FeCl2 (P42/mnm) by AM05 (remark: not the ground state) => atomic volume 19.9 A^3/atom; vs lab value: FeCl2 (R-3m): volume 21.91 Å³/atom (diffraction)
ZnCo2S4 (Fd-3m) by PET-OMAD-S (machine-learned potential) => atomic volume 15.2 A^3/atom
Heusler YbAu2In, -1.5% (111) biaxial strain by DFT-PBEsol => atomic volume 19.6 A^3/atom; vs lab value: unstrained YbAu2In (Fm-3m): volume 20.18 Å³/atom (diffraction)
Mo2 Ni10 Tm1 (Immm) by DFT-PBE => atomic volume 12.6 A^3/atom
HfTi3O8 (Cmmm) by DFT-PBEsol => atomic volume 10.9 A^3/atom
Br4 Cs2 Zn1 (Pnma), +0.5% [010] uniaxial strain by DFT-PBE => atomic volume 41.4 A^3/atom; vs lab value: unstrained Br4 Cs2 Zn1 (Pnma): volume 38.24 Å³/atom (diffraction)
Co1 F4 Na1 (Cmmm) by MACE-MPA-0 (machine-learned potential) => atomic volume 14.2 A^3/atom
fcc Ni by EAM (force field) => atomic volume 10.9 A^3/atom; vs lab value: volume 10.94 Å³/atom (293 K, diffraction)